Task: estimate the r²SCAN+U result for triclinic Li5Fe3Ti2O10 [P1, no. 1].
Answer: density 4.12 g/cm³ and energy above competing phases 23 meV/atom

Task: estimate the DFT (r2SCAN) result for a β-YAl3(02-21) slab [R-3m, no. 166].
Answer: work function 3.90 eV

Task: estimate the HSE06+D3 result for monoclinic Ag2TeO3 [P21/c, no. 14].
Answer: calculated band gap 3.21 eV

Q: What does DFT (r2SCAN) give for tetragonal V11Al4 [P42/mnm, no. 136]?
A: The largest atomic moment is 1.02 μB, the magnetisation is 0.00 T and the size of the spin polarisation at Fermi level is 0.00 %.

Q: What does HSE06+D3 give for tetragonal AgCuHgGeTe4 [I-4, no. 82]?
A: The volume is 28.9 Å³/atom.

Q: What does hybrid DFT (HSE06) give for tetragonal Li4WO5 [I4, no. 79]?
A: The calculated band gap is 4.96 eV.
In the lab, Li4WO5 (P-1) shows an optical gap of 4.12 eV (powder, absorption onset in UV-Vis diffuse reflectance).

Q: What does r²SCAN+rVV10 give for trigonal Cs3Bi2Br9 [P-3m1, no. 164]?
A: The density is 4.82 g/cm³, the energy above competing phases is -19 meV/atom and the cohesive energy is 2.91 eV/atom.
When it is measured, the density is 4.65 g/cm³.

Q: What does r²SCAN+U+rVV10 give for MgSb2O6 [P42/mnm]?
A: The bulk modulus is 192 GPa.